Calculated properties

TM predicts that a neutral Pb antisite on the Ca site in Ca2PbI6 (#162) (calculated in a cell of 27 atoms) has a computed widest gap near the Fermi level of 3.163 eV and a computed gap between filled and empty levels of 3.163 eV.
HSE06 predicts that WMo3SSe7 (#156) has a computed widest gap near the Fermi level of 1.031 eV and a computed gap between filled and empty levels of 1.031 eV.
HSE06 gives Ba2LaTaO6 (#148) a computed widest gap near the Fermi level of 5.162 eV and a computed gap between filled and empty levels of 5.162 eV.
GGA-PBEsol gives Pd substituting for Rh in Sr3ScRhO6 (R-3c) (1 in 4) (remark: doubtful) a computed widest gap near the Fermi level of 0.986 eV.
MS0 predicts that O substituting for F (next to 1 Na and 2 Y) in NaLiY2F8 (Cmcm) (1 in 16) has a computed widest gap near the Fermi level of 4.408 eV and a computed gap between filled and empty levels of 2.414 eV.
HSE06 gives a neutral Fe antisite on the La site in LiLa2FeO6 (#148) (calculated in a cell of 40 atoms) (remark: not the ground state) a computed widest gap near the Fermi level of 2.511 eV, a computed gap between filled and empty levels of 2.511 eV, a net spin moment of the cell of 17 μB and a largest spin moment on one atom of 4.175 μB.
Measurements on undoped MgTiO3 (geikielite, R-3) find a band gap of 3.7 eV. GGA-PBEsol gives Ir substituting for Ti in LiNbO3-type MgTiO3 (R3c) (25% Ir) (remark: doubtful) a computed widest gap near the Fermi level of 1.333 eV.
HSE06 predicts that a Pd substitutional on Mg in Mg2C (#225) (1 in every 32 substituted) (remark: doubtful: the run may have ended in a false, metastable or unconverged electronic or spin state) has a computed widest gap near the Fermi level of 1.207 eV, a computed gap between filled and empty levels of 0.000 eV, a net spin moment of the cell of 0.249 μB and a largest spin moment on one atom of 0.072 μB.
As measured, HfO2 (amorphous) has a band gap of 5.7 eV (electron energy loss spectroscopy). GW (G0W0@r2SCAN) predicts that ferroelectric orthorhombic HfO2 has a computed widest gap near the Fermi level of 6.181 eV and a computed gap between filled and empty levels of 6.181 eV.
HSE06 predicts that a Mn substitutional on Ag in AgGaPtO4 (#74) (1 in every 4 substituted) has a computed widest gap near the Fermi level of 1.196 eV, a computed gap between filled and empty levels of 0.229 eV, a net spin moment of the cell of 4 μB and a largest spin moment on one atom of 4.537 μB.
r2SCAN0 predicts that a Cd substitutional on Mo in majindeite (Mg2Mo3O8) (1 in every 6 substituted) (remark: doubtful: this method may have relaxed the cell to another structure than the given one) has a computed widest gap near the Fermi level of 2.612 eV and a computed gap between filled and empty levels of 2.612 eV.
HSE06 gives a neutral Rh-on-S antisite in NaRhS2 (R-3m) (28-atom cell) (remark: doubtful) a computed widest gap near the Fermi level of 1.720 eV.
HSE06 gives a Ca substitutional on Mg in MgZn2Te3 (#4) (1 in every 4 substituted) a computed widest gap near the Fermi level of 2.368 eV and a computed gap between filled and empty levels of 2.368 eV.
HSE06 gives a Pb substitutional on Zn in stannite Cu2ZnSnS4 (1 in every 4 substituted) a computed widest gap near the Fermi level of 0.808 eV and a computed gap between filled and empty levels of 0.808 eV.
Measurements on AgAlTe2 (I-42d) find a band gap of 2.3 eV. M05-2X gives AgAlTe2 (I-42d) a computed widest gap near the Fermi level of 4.410 eV and a computed gap between filled and empty levels of 4.410 eV.
HSE12s gives Li2MgGeTe4 (#82) a computed widest gap near the Fermi level of 1.911 eV and a computed gap between filled and empty levels of 1.911 eV.
GW (G0W0@r2SCAN) gives Ga15SeN16 (#160) a computed widest gap near the Fermi level of 1.337 eV and a computed gap between filled and empty levels of 1.337 eV.
HSE06 gives Ge6SSeTe4 (Pm) a computed widest gap near the Fermi level of 0.399 eV and a computed gap between filled and empty levels of 0.399 eV.
LDA predicts that GeBi2Sb2Te7 (#164) has a computed widest gap near the Fermi level of 0.379 eV and a computed gap between filled and empty levels of 0.379 eV.
HSE06 predicts that Mg2Cd3Se5 (#119) has a computed widest gap near the Fermi level of 2.212 eV and a computed gap between filled and empty levels of 2.212 eV.
Measurements on undoped MgSiO3 (enstatite, Pbca) find a band gap of 8.8 eV (300 K, normal-incidence specular reflectance). GW (G0W0@r2SCAN) predicts that a Pb substitutional on Mg in orthorhombic MgSiO3 perovskite (1 in every 8 substituted) has a computed widest gap near the Fermi level of 6.541 eV and a computed gap between filled and empty levels of 6.541 eV.
HSE06+D3(BJ) gives Hf3Zr2S9Se (#156) a computed widest gap near the Fermi level of 1.156 eV and a computed gap between filled and empty levels of 1.156 eV.
HSE06 gives a neutral Ga vacancy in InGaAl2N4 (I-42m) (32-atom cell) (remark: doubtful) a computed widest gap near the Fermi level of 0.632 eV.
MGGAC predicts that a Pb substitutional on Ag in AgH3NBr (#11) (1 in every 8 substituted) has a computed widest gap near the Fermi level of 1.817 eV and a computed gap between filled and empty levels of 0.818 eV.
HSE06 predicts that a Bi substitutional on As in Ag3AsS4 (#31) (x_Bi = 25%) has a computed widest gap near the Fermi level of 1.026 eV and a computed gap between filled and empty levels of 1.026 eV.
HSE06 gives Ag2ZnI4 (#31) a computed widest gap near the Fermi level of 3.246 eV and a computed gap between filled and empty levels of 3.246 eV.
PBE0-1/3+SOC gives a Te substitutional on Se (site 2 of 7) in Hf2Zr2SSe7 (#156) (1 in every 28 substituted) a computed widest gap near the Fermi level of 1.920 eV and a computed gap between filled and empty levels of 1.920 eV.
mBJ gives the neutral Al vacancy (next to 2 As and 2 Sb) in Ga2Al2AsSb3 (#1) (calculated in a cell of 32 atoms) a computed widest gap near the Fermi level of 1.176 eV and a computed gap between filled and empty levels of 0.000 eV.
As measured, undoped Si3N4 (amorphous) has a band gap of 5.0 eV (approximate value). AK13 predicts that Pb substituting for Si in β-Si3N4 (P63/m) (16.7% Pb) has a computed widest gap near the Fermi level of 2.293 eV and a computed gap between filled and empty levels of 2.293 eV.
r²SCAN gives a Zr substitutional on Lu (site 2 of 2) in Lu2ZnO4 (#12) (1 in every 8 substituted) a computed widest gap near the Fermi level of 1.965 eV and a computed gap between filled and empty levels of 0.281 eV.
PBE0 gives RuC4O4 (#72) a computed widest gap near the Fermi level of 3.844 eV and a computed gap between filled and empty levels of 3.844 eV.
HSE06 gives a Mg substitutional on Cd (site 4 of 5) in Cd5S2Se3 (#8) (1 in every 15 substituted) a computed widest gap near the Fermi level of 1.645 eV and a computed gap between filled and empty levels of 1.645 eV.